* triclinic bismuth tantalate, temperature: 300: Boltzmann equation in PBEsol mean lattice thermal conductivity at 300 K by the Boltzmann equation in PBEsol 2.20 W/(m K), lattice thermal conductivity in its worst direction at 300 K by the Boltzmann equation in PBEsol 1.81 W/(m K), ratio of the best direction's lattice thermal conductivity to the worst's at 300 K by the Boltzmann equation in PBEsol 1.44, mean width of the phonons, as a share of their frequency, at 300 K by the Boltzmann equation in PBEsol 4.2 %, share of the lattice thermal conductivity that is tunnelling between modes at 300 K by the Boltzmann equation in PBEsol 30 %
* RbRhO2 (space group R-3m), temperature: 300: Boltzmann equation in PBEsol mean lattice thermal conductivity at 300 K by the Boltzmann equation in PBEsol 24.99 W/(m K)
* VCu2LiS4 (space group P-42m), temperature: 300: Boltzmann equation in PBEsol mean lattice thermal conductivity at 300 K by the Boltzmann equation in PBEsol 8.04 W/(m K)
* ScCuBaS3 (space group Cmcm): Boltzmann equation in PBEsol mean lattice thermal conductivity at 300 K by the Boltzmann equation in PBEsol 3.37 W/(m K)
* PrAcO2Te (space group P4/nmm), temperature: 300: Boltzmann equation in PBEsol mean lattice thermal conductivity at 300 K by the Boltzmann equation in PBEsol 6.57 W/(m K), lattice thermal conductivity in its worst direction at 300 K by the Boltzmann equation in PBEsol 2.21 W/(m K), ratio of the best direction's lattice thermal conductivity to the worst's at 300 K by the Boltzmann equation in PBEsol 3.96, mean width of the phonons, as a share of their frequency, at 300 K by the Boltzmann equation in PBEsol 1.1 %, share of the lattice thermal conductivity that is tunnelling between modes at 300 K by the Boltzmann equation in PBEsol 2 %
* SrBeF4 (space group P21/c), temperature: 300: Boltzmann equation in PBEsol mean lattice thermal conductivity at 300 K by the Boltzmann equation in PBEsol 1.45 W/(m K), lattice thermal conductivity in its worst direction at 300 K by the Boltzmann equation in PBEsol 1.33 W/(m K), ratio of the best direction's lattice thermal conductivity to the worst's at 300 K by the Boltzmann equation in PBEsol 1.20, mean width of the phonons, as a share of their frequency, at 300 K by the Boltzmann equation in PBEsol 4.8 %, share of the lattice thermal conductivity that is tunnelling between modes at 300 K by the Boltzmann equation in PBEsol 30 %
* RaTiN2 (space group P4/nmm), temperature: 300: Boltzmann equation in PBEsol mean lattice thermal conductivity at 300 K by the Boltzmann equation in PBEsol 7.19 W/(m K)
* ThBe2F8 (space group I-4m2), temperature: 300: Boltzmann equation in PBEsol mean lattice thermal conductivity at 300 K by the Boltzmann equation in PBEsol 2.11 W/(m K)
* AlTaO4 (space group Pbcn), temperature: 300, grain: 10: Boltzmann equation in PBEsol mean lattice thermal conductivity at 300 K by the Boltzmann equation in PBEsol 10.56 W/(m K), lattice thermal conductivity in its worst direction at 300 K by the Boltzmann equation in PBEsol 6.65 W/(m K), ratio of the best direction's lattice thermal conductivity to the worst's at 300 K by the Boltzmann equation in PBEsol 1.95, mean width of the phonons, as a share of their frequency, at 300 K by the Boltzmann equation in PBEsol 1.3 %, share of the lattice thermal conductivity that is tunnelling between modes at 300 K by the Boltzmann equation in PBEsol 6 %, mean lattice thermal conductivity in grains of 10 nm at 300 K by the Boltzmann equation in PBEsol 3.51 W/(m K); vs experiment: AlTaO4 (C2/m): thermal conductivity 3.9 W/(m K) (polycrystal, 94.5% dense, 298 K, laser flash with DSC heat capacity)